compound; symmetry; lab value; method; average volume per atom [Å3/atom]
GeLi2PbS4; No. 121; -; HSE06; 20.8
otavite (cadmium carbonate); -; volume 11.39 Å³/atom (diffraction); r2SCAN+rVV10; 11.3
chalcopyrite zinc silicon arsenide; No. 122; -; r²SCAN; 21.4
AsAuO4; No. 15; -; HSEsol; 15.4
CoGe2Zr; No. 129; -; r2SCAN+rVV10; 16.0
Li2Pd5Th; No. 139; -; r²SCAN; 15.8
alpha-tin(II) sulfide; No. 62; volume 24.54 Å³/atom (diffraction); rev-vdW-DF2; 24.6
magnesium metastannate (MgSnO3); No. 33; -; HSE06; 10.8
Si2SnTe6; No. 15; -; r2SCAN+rVV10; 34.4
AgCu4Nd; No. 216; -; r²SCAN; 15.4
BaLiP; No. 194; -; r²SCAN; 25.7
MgMnSiO4; Pnma; -; r2SCAN+U; 11.1